Calculated properties

Compound; Space group; Case; Theory; Remark; Result; experiment
ordered Si0.5Sn0.5; Imm2, No. 44; neutral Sn antisite on the Si site (SnSi) (site 2 of 3), 30-atom simulation cell, Sn-rich chemical potentials; LDA; -; E_form 0.13 eV; -
2H-WS2; P63/mmc; neutral W vacancy, 24-atom cell; rev-vdW-DF2; -; "average outward relaxation of the first-neighbor shell around the defect 0.007 Å; largest host-atom relaxation distance 0.079 Å"; -
alpha-Ti; P63/mmc; -; PBE; -; volume 17.3 A^3/atom; volume 17.66 Å³/atom (diffraction)
Ga2AlP3; Imm2; (100) surface, 3.9 Å film; LDA; -; ionization energy 5.92 eV; -
bcc Fe; Im-3m; -; PBE; -; volume 11.4 A^3/atom; volume 11.78 Å³/atom (diffraction)
Ga2CdGeN4; I-4, No. 82; neutral Ga antisite on the Ge site (GaGe), 32-atom cell, chemical potentials of the pure elements; MACE-MPA-0 (machine-learned potential); -; E_form 0.09 eV; -
InSi9C10; Pm, No. 6; small pair separation; r²SCAN; doubtful: it includes the strain energy of another functional's geometry; pair interaction energy (negative = attractive) -0.442 eV; -
Ga3PAsSb; Imm2, No. 44; -; PET-OMat-S+D3(BJ) (machine-learned potential); -; Debye temperature derived from elastic moduli 306.4 K; -
Si5C4Ge; I-4m2; P substituting for C (site 1 of 2), 25% P; GFN1-xTB (tight binding); -; near-Fermi-level density of states (DOS, window half-width ≈ 0.4 eV) 0.124 states/eV per atom; -
scandium zinc indium oxide (ScZnInO4); R3m, No. 160; neutral interstitial O (O_i), 28-atom host supercell; optB88-vdW; -; "calculated maximum gap around the Fermi energy 1.466 eV; calculated E_gap (HOMO-LUMO) 1.466 eV"; -
ordered Sn0.25Ge0.75I2; R-3m, No. 166; -; GLLB-SC; -; m_e* 0.36 m₀; -
GeSi2; P3m1, No. 156; Sb dopant on a Ge site (SbGe) (site 1 of 4), 1 out of 12; LDA; -; ΔE_sub 1.09 eV; -